Simulation summary

r2SCAN+rVV10 gives Ca1 Cu6 Ge2 (space group P4/mmm, tetragonal) an incompressibility of 110 GPa.

r2SCAN+rVV10 predicts that a neutral Al vacancy (VAl) in rhombohedral BiAlO<sub>3</sub> (space group R3c, rhombohedral) has a total magnetic moment change ΔM upon vacancy formation of 1 μ_B.

r2SCAN+rVV10 gives rhombohedral K<sub>2</sub>Sn<sub>2</sub>O<sub>3</sub> a shear modulus μ of 26 GPa and an elastic modulus of 63 GPa.

r2SCAN meta-GGA gives a (120)-oriented surface of Cu2 S2 Se2 Si1 Zn1 (space group Pmn2<sub>1</sub>, orthorhombic) a surface energy of 0.28 J/m^2.

r2SCAN+rVV10 predicts that Bi4 S3 Te3 (space group R3m, rhombohedral) has a cell volume per atom of 30.4 Å^3/atom.

r2SCAN meta-GGA predicts that Ba1 Li1 Sb1 (space group P6<sub>3</sub>/mmc, hexagonal) has a cell volume per atom of 32.1 Å^3/atom. Experiment gives Ba1 Li1 Sb1 (P63/mmc) a volume of 31.22 Å³/atom (293 K, diffraction).

HSE06 hybrid DFT gives Ba3Zn6Si4TeO20 (space group C2/m) a calculated direct band gap of 4.82 eV.

BEEF-vdW, on RPBE's structures predicts that a (101)-oriented surface of Hg1 Ti1 (space group P4/mmm, tetragonal) has a COOH adsorption energy (BEEF-vdW) of -1.60 eV, a ΔΔE_ads(COOH − HCOO) calculated with BEEF-vdW of 1.27 eV and a HCOO adsorption energy (BEEF-vdW) of -2.87 eV.

r2SCAN meta-GGA predicts that Sr3AlAs3 (space group Cmce) has a density of 4.24 g/cc, an energy above the convex hull of competing phases of -42 meV/atom and an atomization energy per atom of 3.79 eV/atom. Experiment gives Sr3AlAs3 (orthorhombic) a density of 4.29 g/cm³ (200 K, from X-ray cell).

r2SCAN meta-GGA gives Ge5 La4 Si2 (space group P2/m, monoclinic) a shear modulus μ of 44 GPa and an elastic modulus of 110 GPa.

r2SCAN meta-GGA predicts that Sb8 Se3 (space group R-3m, rhombohedral) has a net spin moment of 0.00 μ_B/atom.

r2SCAN+D4 predicts that As1 Sb2 Se2 (space group C2/m, monoclinic) has a ΔH<sub>f</sub> of -0.20 eV/atom.